With r2SCAN+rVV10, we obtain for monoclinic Ag2 Cl6 Hg1 K2 (space group No. 12) an atomic volume of 26.3 Å3/atom.
Calculations on monoclinic Cl12 N1 P2 Ta1 (space group No. 15) with r2SCAN+rVV10 yield an atomic volume of 25.6 Å3/atom.
With r2SCAN, we obtain for orthorhombic Fe4 Ge2 Sc3 Si2 (space group No. 71) an atomic volume of 15.3 Å3/atom.
Calculations on monoclinic ordered CoSe1.5S0.5 (space group No. 12) with r2SCAN+rVV10 yield an atomic volume of 17.1 Å3/atom.
Calculations on Ca2YMg6 (space group P6/mmm) with r2SCAN yield an atomic volume of 28.0 Å3/atom.
With r2SCAN, we obtain for tetragonal Al1 Au4 Zr5 (space group No. 123) an atomic volume of 19.5 Å3/atom.
Calculations on trigonal O8 Pt1 Sr1 V2 (space group No. 164) with r2SCAN yield an atomic volume of 14.8 Å3/atom.
With r2SCAN, we obtain for tetragonal Al1 Ni2 Sc3 (space group No. 123) an atomic volume of 16.9 Å3/atom.
Calculations on ZrO(SO4) (space group C2/c) with r2SCAN yield an atomic volume of 13.8 Å3/atom.
As measured, ScFe2 (Fd-3m) has a volume of 14.53 Å³/atom (diffraction). Calculations on C14 ScFe2 (space group No. 194) with r2SCAN yield an atomic volume of 14.6 Å3/atom.
With r2SCAN, we obtain for hexagonal Ca1 Fe2 Ni3 (space group No. 191) an atomic volume of 14.2 Å3/atom.
In the lab, C8H8ClNO6 (P-1) shows a volume of 10.37 Å³/atom (223 K, diffraction). With r2SCAN+rVV10, we obtain for triclinic C8H8ClNO6 (space group No. 2) an atomic volume of 9.7 Å3/atom.
With r2SCAN, we obtain for tetragonal Sn2 Tm1 Zn1 (space group No. 129) an atomic volume of 22.5 Å3/atom.
With r2SCAN, we obtain for Cu4ZnS4 (space group I-42m) an atomic volume of 16.8 Å3/atom.
With r2SCAN, we obtain for tetragonal La9 Sc1 Sn2 (space group No. 123) an atomic volume of 33.1 Å3/atom.
Calculations on monoclinic Be1 Se2 Zn1 (space group No. 8) with r2SCAN yield an atomic volume of 19.8 Å3/atom.
With r2SCAN+rVV10, we obtain for rhombohedral Cr1 Se8 V3 (space group No. 166) an atomic volume of 20.8 Å3/atom.
With r2SCAN, we obtain for tetragonal Ba3 Ir2 O7 (space group No. 139) an atomic volume of 14.4 Å3/atom.
Calculations on monoclinic Os1 S1 Se1 (space group No. 14) with r2SCAN yield an atomic volume of 17.0 Å3/atom.
In the lab, Cl5 Cu6 O8 Pb1 Se2 (C2/m) shows a volume of 17.23 Å³/atom (293 K, diffraction). Calculations on monoclinic Cl5 Cu6 O8 Pb1 Se2 (space group No. 12) with r2SCAN+rVV10 yield an atomic volume of 16.9 Å3/atom.
Calculations on tetragonal Al4 Cr1 Rh5 (space group No. 123) with r2SCAN yield an atomic volume of 13.4 Å3/atom.
Calculations on tetragonal Ba1 In2 Pd1 Si1 (space group No. 107) with r2SCAN yield an atomic volume of 24.4 Å3/atom.
Calculations on In4GeSb2Po (space group I-42m) with r2SCAN+rVV10 yield an atomic volume of 34.2 Å3/atom.
In experiments on C6H6N2O3 (P-1), the volume is 9.87 Å³/atom (150 K, diffraction). Calculations on triclinic C6H6N2O3 (space group No. 2) with r2SCAN+rVV10 yield an atomic volume of 9.3 Å3/atom.